1. Sb2Se3 (space group R-3c): PBEsol volume 28.9 Å³/atom; vs experiment: Sb2Se3 (Pnma): volume = 27.09 Å³/atom (diffraction)
2. BaVAsO6 (space group P-31m): MS0 volume 13.8 Å³/atom
3. α-MoB2 (space group P6/mmm), +1% uniaxial strain along [1-100]: PBEsol volume 8.7 Å³/atom; vs experiment: unstrained MoB2 (P6/mmm): volume = 8.27 Å³/atom (diffraction)
4. HfCoGe2 (space group P4/nmm): LDA volume 14.9 Å³/atom
5. GeSi7 (space group R-3m), biaxially strained by +1.6% in the (0001) plane: PBEsol volume 22.3 Å³/atom
6. RbLiSnF6 (space group P312): HSE06 volume 17.3 Å³/atom
7. Sc3Ga2N5 (space group I-4m2): r2SCAN volume 13.3 Å³/atom
8. Mn2Ir (space group C2/m), at 3 GPa: PBEsol volume 11.6 Å³/atom